Compound & Space group & Case & experiment & Theory & Remark & Result \\
\hline
Zr3SSeTe4 & P3m1 & +2% biaxial strain in the (0001) plane & - & rVV10 & without LO-TO splitting & highest-frequency Γ mode without LO–TO splitting 256 cm-1 \\
Ga$_3$GeCN$_3$ & No. 6 & - & - & HSE06 & doubtful: it includes the strain energy of another functional's geometry & enthalpy of formation -0.30 eV per atom \\
Na$_5$F$_4$Br & No. 87 & - & - & PET-MAD-S 1.6 (machine-learned potential) & - & bulk modulus B 38 GPa \\
MgAl$_2$O$_4$ spinel & - & uniaxial [110] strain of +2%, laterally clamped & - & HISS & - & calculated band gap E$_g$ 8.07 eV \\
Sr$_3$N$_2$ & No. 12 & - & Sr3N2 (phase not stated): formation enthalpy = -391.2 kJ/mol (298 K) & BLYP & doubtful: it includes the strain energy of another functional's geometry & enthalpy of formation -0.83 eV per atom \\
WCuAl & No. 74 & in the TaCuAl lattice & - & optB88-vdW & - & calculated band gap E$_g$ 0.00 eV \\
Zr3PtCu2Zn3 & P-62m & - & - & PBEsol & - & bulk modulus B 131 GPa \\
AuPbAs & No. 156 & - & - & PBEsol & - & bulk modulus B 69 GPa \\
RbRhTe2 & R-3m & - & - & PET-MAD-S 1.6 (machine-learned potential) & - & volume 29.3 A^3/atom \\
ZrHf2Ru & P4mm & - & - & PBEsol & - & θ$_D$ from elastic constants 293.7 K \\
CrGe & No. 198 & +1.5% (001) biaxial strain & - & rev-vdW-DF2+SOC & - & calculated band gap E$_g$ 0.00 eV \\
BaBi2O4 & C2/m & -1.2% biaxial strain in the (100) plane & - & HSE06+D3(BJ) & - & volume 17.9 A^3/atom \\
Rb$_2$NbSeBr$_5$ & No. 107 & - & - & PET-MAD-S 1.6 (machine-learned potential) & - & enthalpy of formation -1.57 eV per atom \\
AlScN2 & C2/m & +3% biaxial strain in the (100) plane & - & SevenNet-l3i5 (machine-learned potential) & - & volume 10.6 A^3/atom \\
Cs$_2$CaCl$_2$I$_2$ & No. 139 & uniaxially strained by -1.5% along [100] & - & MACE-MPA-0 (machine-learned potential) & - & volume 41.8 A^3/atom \\
Nb4CN3 & Fmm2 & - & - & rev-vdW-DF2 & doubtful: it includes the strain energy of another functional's geometry & enthalpy of formation -1.08 eV per atom \\
Rb2K2Sr3CaBi4 & Fmm2 & - & - & r2SCAN+D3(BJ) & - & enthalpy of formation -0.86 eV per atom \\
ordered Sn$_{0.1}$Ge$_{0.3}$Si$_{0.6}$ & No. 44 & - & - & HSEsol & - & calculated min. direct gap 0.580 eV \\
Mg$_6$HgSe$_3$Te$_4$ & No. 160 & - & - & r2SCAN-L & doubtful: it includes the strain energy of another functional's geometry & enthalpy of formation -1.00 eV per atom \\
Hf3ZrC4 & Pm-3m & - & - & PBEsol & - & bulk modulus B 251 GPa \\
Cd5S4Se & I-4 & - & - & HSE06 & - & calculated min. direct gap 1.986 eV \\
thortveitite (Sc$_2$Si$_2$O$_7$) & - & (001)-plane biaxial strain: +2.4%, cell clamped out of plane & - & r²SCAN & - & calculated min. direct gap 4.901 eV \\
Ag$_3$VSe$_4$ & No. 215 & - & - & PET-OMat-S (machine-learned potential) & without LO-TO splitting & highest-frequency Γ mode without LO–TO splitting 302 cm-1 \\
HfZr$_2$Se$_3$S$_3$ & No. 1 & - & - & HSE06+D3(BJ) & - & volume 22.6 A^3/atom \\
BaCuGe & No. 187 & - & - & PBEsol & - & volume 25.0 A^3/atom \\
InGa$_5$BSb$_7$ & No. 160 & - & - & PBEsol & - & bulk modulus B 53 GPa \\
ScGaAlN$_3$ & No. 44 & uniaxial [010] strain of +1.5%, laterally clamped & - & r²SCAN & - & total energy per atom referenced to zero strain 2.141 meV/atom; tension-positive uniaxial stress 4.873 GPa \\
GeS$_2$ & No. 137 & - & GeS2 (I-42d): volume = 22.88 Å³/atom (diffraction) & r2SCAN+D3(BJ) & - & volume 22.1 A^3/atom \\
TlKCl$_2$ & No. 166 & - & - & HSE06 & - & volume 33.3 A^3/atom \\
VSCl & C2/m & - & - & PBEsol+DMFT & - & largest lasting magnetic moment of any d shell in the paramagnetic regime 0.975 μ_B; largest unscreened (instantaneous) d-shell local moment 2.000 μ_B; effective mass enhancement 2.346 \\
Cu3SbS4 & P-43m & on the lattice of Cu3AsS4 & - & PBEsol & - & lowest ω$_{opt}$(Γ) (< 0 if imaginary) 59.66 cm-1 \\
WNi$_2$Cu & No. 123 & - & - & r²SCAN & - & phonon resistivity ρ$_{ph}$ perpendicular to c at T = 300 K 9.387 μΩ cm; phonon-limited resistivity along the c axis at 300 K 9.491 μΩ cm; electron-phonon mass enhancement parameter λ 0.227; electronic mean free path at T = 300 K 10.97 nm \\